Calculated properties

Q: What does rev-vdW-DF2 give for a 2D sheet of VOCl (#59) (1 layer)?
A: The computed band gap is 0.0 eV.
As measured, bulk VOCl (orthorhombic layered oxyhalide (FeOCl type), Pmmn) has a band gap of 2.0 eV (optical absorption).

Q: What does hybrid DFT (HSE06) give for BaHAt (#129)?
A: The computed band gap is 3.5 eV.

Q: What does hybrid DFT (HSE06) give for CaYAuSn (F-43m)?
A: The computed band gap is 0.0 eV.

Task: estimate the AM05 result for a (100)-oriented surface of LaNi9In2 (#127) (8.2 Å film).
Answer: computed band gap 0.0 eV